DFT results

Crystal & Symmetry & Case & Functional & Remark & Result & measured \\
\hline
cubic perovskite lead(II) titanate & - & relaxed from Pmmm & PBE+U & - & total-energy difference E − E_P4mm 33.47 meV atom⁻¹ & - \\
rhombohedral AlYLu2O6 & R32, No. 155 & - & PBEsol & - & mass density 7.197 g cm⁻³; average distance from each atom to its closest neighbor 1.971 Å; unit cell dimension a 5.543 Å; lattice parameter c 14.61 Å; average distance from the Al site to its 3 nearest neighbors 1.772 Å & - \\
anatase hafnium(IV) oxide & I4$_1$/amd, tetragonal & - & LDA & without LO-TO splitting & highest phonon wavenumber at q = 0 (without LO–TO splitting) 676 cm-1 & HfO2 (P21/c): highest zone-centre phonon = 773 cm⁻¹ (Raman scattering) \\
stannite Cu2CdSnSe4 & I-42m & - & PBEsol & - & unit cell dimension a 5.813 Å; lattice parameter c 11.40 Å; mass density 5.810 g cm⁻³; average distance from each atom to its closest neighbor 2.451 Å & a = 5.831, c = 11.394 Å (stannite, 300 K), density = 5.77 g/cm³ (tetragonal) \\
CdCuO2 & P-4m2 & - & LDA & without LO-TO splitting & highest phonon wavenumber at q = 0 (without LO–TO splitting) 603 cm-1 & - \\
InGaSSe & P-6m2 & -1% uniaxial strain along [0001] & PBE+D3(BJ) & - & strain energy E$_s$ 0.361 meV atom⁻¹; uniaxial stress σ (positive in tension) -0.370 GPa & - \\
octalithium plumbate & R-3, rhombohedral & under 2.5 GPa & LDA & - & m$_h$* (harmonic average over directions) 1.559 m_0 & - \\
PbRu$_2$HfO$_6$ & P4/mmm, tetragonal & - & PBEsol & - & calculated energy band gap 0.00 eV & - \\
Ta$_7$WC$_6$Si$_2$ & Cm, monoclinic & +1.6% strain applied along the [001] axis & PBE & - & D(E) averaged from about 0.4 eV below to about 0.4 eV above E$_F$ 0.394 states/eV per atom; strain energy E$_s$ 1.644 meV atom⁻¹; uniaxial stress σ (positive in tension) 2.420 GPa & - \\
Na$_2$LuAgI$_6$ & Fm-3m, cubic & - & PBE+D3 & - & electron effective mass 0.38 m_0 & - \\
ordered Sn$_{0.25}$Si$_{0.75}$C & P-43m, cubic & -2.4% strain applied along the [111] axis & GFN1-xTB (tight binding) & - & strain energy E$_s$ 7.681 meV atom⁻¹; uniaxial stress σ (positive in tension) -8.813 GPa & - \\
GeSi2N4 & Cc & -1% biaxial strain in the (001) plane & PBEsol & - & electron effective mass 0.58 m_0 & - \\
Ga$_2$AlAs$_3$ & Imm2, orthorhombic & (001)-plane biaxial strain: +0.8% & HSEsol & - & calculated energy band gap 1.54 eV & - \\
ordered Ge$_{0.5}$Si$_{0.5}$O$_2$ & C222$_1$, orthorhombic & (010)-plane biaxial strain: -0.5% & PBEsol & without LO-TO splitting & highest phonon wavenumber at q = 0 (without LO–TO splitting) 1088 cm-1 & - \\
wurtzite indium monoarsenide & P6$_3$mc, hexagonal & - & PW91 & - & incompressibility 48 GPa & InAs (F-43m): bulk modulus = 58 GPa (300 K) \\
CaCdBr4 & P2/m & +1.5% uniaxial strain along [001] & HSE06@PBE & - & calculated energy band gap 4.10 eV & - \\
PtPdNiSi6 & Imm2 & - & PET-OMat-S (machine-learned potential) & without LO-TO splitting & highest phonon wavenumber at q = 0 (without LO–TO splitting) 371 cm-1 & - \\
ZrSe2 & - & sheet, on the lattice of TiSe2 & r²SCAN & - & D(E) averaged from about 0.2 eV below to about 0.2 eV above E$_F$ 0.244 states/eV per atom & - \\
technetium mononitride & P6$_3$/mmc, hexagonal & (0001)-plane biaxial strain: -1.2% & PBE & - & out-of-plane strain normal to (0001) 1.284 % & - \\
PbHgSeTe & P3m1, trigonal & - & PET-MAD-S 1.6 (machine-learned potential) & - & ΔE$_f$ -0.27 eV atom⁻¹ & - \\
WCrO$_6$ & P4/mmm, tetragonal & - & PBEsol & - & D(E) averaged from about 0.2 eV below to about 0.2 eV above E$_F$ 0.429 states/eV per atom & - \\
h-YFO & P6$_3$/mmc, hexagonal & (0001)-plane biaxial strain: +4.5% & PBEsol & not the ground state & D(E) averaged from about 0.2 eV below to about 0.2 eV above E$_F$ 0.474 states/eV per atom; spin polarization near E$_F$ 16.43 %; maximum atom-resolved spin moment 2.999 μB; strain energy E$_s$ 22.61 meV atom⁻¹; mean in-plane normal stress in the tension-positive convention 6.430 GPa & - \\
InAlP2 & P-6m2 & - & PBE+D3(BJ) & doubtful: it includes the strain energy of another functional's geometry & ΔE$_f$ -0.07 eV atom⁻¹ & - \\
hexagonal La2O3 & P-3m1 & -0.75% uniaxial strain along [1-100] & MACE-MPA-0 (machine-learned potential) & - & average volume per atom 16.5 Å³ per atom & unstrained La2O3 (Ia-3): volume = 18.62 Å³/atom (diffraction) \\
aluminum orthotantalate & P-4m2, tetragonal & - & PBE & - & ΔE$_f$ -2.75 eV atom⁻¹ & - \\
TaP & P-6m2 & on the lattice of MoP & PET-OMAD-S (machine-learned potential) & - & Hill shear modulus 142.2 GPa; E$_{Hill}$ 368.2 GPa; c$_{11}$ 368.2 GPa; c$_{12}$ 200.9 GPa; c$_{13}$ 273.1 GPa; c$_{33}$ 586.0 GPa & - \\
Ga$_2$NP & P-3m1, trigonal & using the Al$_2$NP cell parameters & r²SCAN & - & D(E) averaged from about 0.2 eV below to about 0.2 eV above E$_F$ 0.280 states/eV per atom; Fermi-surface average of v$_F$ 10.48 10⁵ m/s & - \\
ordered AlP$_{0.25}$As$_{0.75}$ & I-42m, tetragonal & - & PBE+D3(BJ) & - & average volume per atom 22.2 Å³ per atom & - \\
MgCuO2 & R-3m & - & PBE+D3(BJ) & doubtful: it includes the strain energy of another functional's geometry & ΔE$_f$ -1.52 eV atom⁻¹ & - \\
HfSnTe4 & - & sheet & r²SCAN & - & electron work function 5.43 eV & - \\
Y2O2Te & I4/mmm & - & MACE-MPA-0 (machine-learned potential) & - & average volume per atom 19.3 Å³ per atom & - \\
chromous bromide & C2/m, monoclinic & under 1.5 GPa & LDA & not the ground state; doubtful: it relaxed to a cell whose proportions differ from the given one's by over 8% & net magnetization 1.33 Bohr magnetons per atom & - \\